LaYO3 [P3m1, trigonal] by MACE-MPA-0+D3(BJ) (machine-learned potential) => lowest optical phonon at the zone centre (negative if imaginary) 111.2 cm⁻¹
Pt3Ni5Si4 [P3m1, trigonal] by PET-OMat-S (machine-learned potential) => elastic constant C44 58.11 GPa, Poisson's ratio (Hill average) 0.354, longitudinal speed of sound in a polycrystal 4.609 km/s, transverse speed of sound in a polycrystal 2.193 km/s, elastic Debye temperature 314.2 K
face-centered cubic Au by RPBE => elastic constant C44 22.78 GPa, Poisson's ratio (Hill average) 0.436, longitudinal speed of sound in a polycrystal 2.845 km/s, transverse speed of sound in a polycrystal 0.959 km/s, elastic Debye temperature 122.9 K; vs expt.: C44 = 42 GPa (fcc, 298 K), Poisson's ratio = 0.44 (fcc), longitudinal speed of sound = 3.24 km/s (polycrystal, 295 K), transverse speed of sound = 1.2 km/s (293 K, hard-drawn), Debye temperature = 165 K (compiled low-temperature limit)
IrCu [P-6m2, hexagonal] by DFT-PBE => density 15.67 g/cm³, mean distance to the nearest neighbour 2.669 Å, lattice constant a 2.683 Å, lattice constant c 4.346 Å, mean distance from the Ir site to its 12 nearest neighbours 2.676 Å
paraelectric SbSI, under uniaxial strain of -1.2% in the [010] direction by HSE06@PBE => computed band gap 2.3 eV; vs expt.: unstrained SbSI (paraelectric, Pnma): optical gap = 1.95 eV (300 K, optical absorption edge)
β-Si3N4, input structure in space group P63/m by GLLB-SC => computed smallest direct gap 7.442 eV; vs expt.: Si3N4 (c (cubic), Fd-3m): band gap = 4.8 eV
K2PtCl4 [P4/mmm, tetragonal] by PET-OMat-S+D3(BJ) (machine-learned potential) => volume 29 Å³/atom; vs expt.: volume = 29.23 Å³/atom (diffraction)
rock-salt LiCl by DFT-r2SCAN => computed smallest direct gap 7.491 eV; vs expt.: band gap = 9.4 eV
Co [Fm-3m, cubic] by DFT-r2SCAN => volume 11 Å³/atom; vs expt.: volume = 11.13 Å³/atom (291 K, diffraction)
Nb4CN3 [P-3m1, trigonal], under uniaxial strain of +1% in the [0001] direction by DFT-PBEsol => mean transverse strain -0.370 %
Hf3Se5Te, 2D form, -1.2% in-plane biaxial strain by MACE-MPA-0 (machine-learned potential) => energy relative to the unstrained cell 2.705 meV/atom, mean in-plane stress, positive in tension -0.866 N/m
Sr2ZrHfO6 [Amm2, orthorhombic] by DFT-PBEsol => density 6.430 g/cm³, mean distance to the nearest neighbour 2.158 Å, lattice constant a 8.222 Å, lattice constant b 5.810 Å, lattice constant c 5.849 Å, mean distance from the Hf site to its 4 nearest neighbours 2.038 Å
Nb2W2Mo [C2/m, monoclinic] by DFT (LDA) => shortest distance from Mo to its first shell of neighbours 2.718 Å, longest distance from Mo to its first shell of neighbours 2.753 Å
LiZnN [P-43m, cubic] by DFT (LDA) => hole mass (harmonic mean over directions) 0.441 m_e, shear modulus (Hill average) 79.40 GPa, Young's modulus (Hill average) 195.4 GPa, highest zone-centre vibration of the computed cell 549.9 cm⁻¹, energy relative to the F-43m order 82.20 meV/atom
BiI [F-43m, cubic] by PBE+D3(BJ) => energy of formation 0.4 eV/atom; vs expt.: BiI (C2/m): formation enthalpy = -13.33 kcal/mol (298 K)
WTiS3Se, sheet by GFN1-xTB (tight binding) => density of states within about 0.2 eV of the Fermi level 0.484 states/eV per atom